Calculated properties

According to N12, trirutile-type MgBi₂O₆ (+2% uniaxial strain along [001]) (remark: without LO-TO splitting) has a maximum zone-center phonon frequency (no LO-TO splitting) of 629 cm⁻¹. According to PBEsol, Sr₃Tl₂As₄ (C2/m) has a crystallographic density D_x of 6.391 g/cm3, an average nearest-neighbor distance of 2.836 angstrom, an a of 13.97 angstrom, a b of 4.338 angstrom, a lattice constant c of 10.00 angstrom and a β (conventional cell) of 123.6 deg. At the r2SCAN+rVV10 level, RbTlHgS₂ (P2/c) (remark: doubtful) shows a harmonic mean of the directional hole effective masses of 0.844 mₑ. At the HSE06 level, NaIF (I4/mmm) shows a crystallographic density D_x of 3.812 g/cm3, an average nearest-neighbor distance of 2.334 angstrom, an a of 3.836 angstrom, a lattice constant c of 20.00 angstrom and a Na-site bond length averaged over the 5 nearest neighbours of 2.610 angstrom. Measurements on Bi2Te2S (R-3m) find a volume of 32.29 Å³/atom (diffraction). According to rVV10, tetradymite Bi₂Te₂S has an atomic volume of 32.8 Å³ per atom. According to r2SCAN, LiScSTe (Cc) has a static dielectric constant of 8.1. According to MACE-MPA-0 (machine-learned potential), ZrNb₂CN₂ (I4/mmm) has a bulk elastic modulus of 291 GPa. At the MS-B86bl level, BaAlSiN₃ (P2₁) shows a calculated lowest direct band-gap energy E_dir of 3.474 eV. According to HISS, HfCr2 (Fd-3m) has a calculated E_g of 0.00 eV. According to sX-LDA, BSiPN₄ (R3) has a calculated E_g of 5.33 eV. According to WC, Cs3Au2Br (Immm) has a calculated lowest direct band-gap energy E_dir of 2.877 eV. At the LDA level, Ba2IrBiO6 (P-1) shows a net spin moment of 0.19 Bohr magnetons per atom.